According to HSE06, tetragonal Co<sub>2</sub>VSi<sub>2</sub> (I4/mmm) (remark: doubtful: a missing or small moment may come from starting with too little spin, or none) has a density of states within about 0.2 eV of the Fermi level of 0.351 states/eV per atom, a shear modulus (Hill average) of 91.17 GPa, a Young's modulus (Hill average) of 239.4 GPa, an elastic constant C11 of 315.7 GPa, an elastic constant C12 of 155.7 GPa and an elastic constant C13 of 144.5 GPa.
At the revTPSS level, orthorhombic Ta<sub>3</sub>Cr<sub>5</sub> (Cmmm) (+1.5% strain applied along the [010] axis) shows a density of states within about 0.2 eV of the Fermi level of 0.712 states/eV per atom.
At the PBEsol level, matlockite-type GdOCl (+3% strain applied along the [001] axis) shows a lattice constant a of 3.872 Å, a lattice constant c of 6.841 Å, a density of 6.758 g/cm³, a mean distance to the nearest neighbour of 2.525 Å, a shortest distance from Cl to its first shell of neighbours of 3.053 Å and a longest distance from Cl to its first shell of neighbours of 3.872 Å. When unstrained GdOCl (PbFCl type, P4/nmm) is measured, a = 3.95, c = 6.672 Å.
At the r2SCAN level, rhombohedral BaNiCu<sub>2</sub> (R3m) ((0001) biaxial strain, ε = -1%) shows a lattice constant a of 4.159 Å, a lattice constant c of 16.19 Å, a density of 6.635 g/cm³, a mean distance to the nearest neighbour of 2.553 Å, a shortest distance from Ba to its first shell of neighbours of 2.965 Å and a longest distance from Ba to its first shell of neighbours of 2.986 Å.
According to PBEsol, CdS (P3m1) has a volume of 25 Å³ per atom. In the lab, CdS (F-43m) shows a volume of 24.81 Å³/atom (diffraction).
At the SCAN level, tetragonal Ba<sub>2</sub>LiAg<sub>3</sub>Sn<sub>4</sub> (P-4m2) shows an energy of formation of -0.5 eV per atom.
At the r2SCAN level, rhombohedral Sc<sub>2</sub>Rh<sub>4</sub>ZnAl (R-3m) shows a volume of 15 Å³ per atom.
According to WC, cubic Ag<sub>4</sub>PbBi (F-43m) has a density of states within about 0.2 eV of the Fermi level of 0.371 states/eV per atom.